Computed values

| formula | space group | case | theory | remark | result | experimental value |
|---|---|---|---|---|---|---|
| Zr3GeO8 | Cmmm | - | rigid-ion Morse (force field) | - | cell volume per atom 12 Å³ per atom | Zr3GeO8 (I-42m): volume 10.91 Å³/atom (diffraction) |
| ordered Sc0.5In0.25Al0.25N | I-4m2 | - | DFT-PBEsol | - | min. optical phonon freq. at Γ (imag. as negative) -115.0 cm^-1; mean high-frequency relative permittivity 8.596; long-wavelength index of refraction (isotropic average) 2.932 | - |
| Ni3SO6 | R3 | +1.5% biaxial (0001) strain at constant perpendicular cell length | hybrid DFT (HSE06) | not the ground state | calculated band gap 2.9 eV | - |
| MnPO4 | Pnma | - | DFT (r2SCAN) | - | net magnetization 0.7 Bohr magnetons per atom | - |